Simulation summary

crystal  symmetry  case  functional  remark  result  measured
monoclinic CoSi  P2₁/c, No. 14  (011) surface, treated as non-magnetic  r2SCAN  -  work function 5.03 eV  CoSi (P213): work function = 4.87 eV (polycrystal)
ZnAl₂O₄ spinel  Fd3̄m, No. 227  -  r2SCAN  -  net magnetic moment 0.00 μB/atom  -
HfFe2Pt5  P4/mmm  -  r2SCAN  -  mass that the first step takes up as S 12.7 %  -
SrFeN  Cmcm  -  r2SCAN  -  volume 20.1 Å³/atom  -
tetragonal NaBi  P4/mmm, No. 123  (201) surface  r2SCAN+rVV10  -  surface energy 0.46 J/m2  -
tetragonal SrErCuFeO₅  P4mm, No. 99  couplings: orders-hse06, transition: Néel, kelvin: 300  UppASD on a fit to orders in HSE06  -  frequency of the highest magnons at 300 K 78.3 THz; width of the highest magnons' line at 300 K 4.0 THz; Néel temperature that the spin dynamics takes 699 K  -
orthorhombic NaSbO₃  Ima2, No. 46  -  r2SCAN  -  volume 17.3 Å³/atom  NaSbO3 (R-3): volume = 12.92 Å³/atom (diffraction)
TmNiP  P63/mmc  -  r2SCAN  4f moments left out  net magnetic moment 0.00 μB/atom  -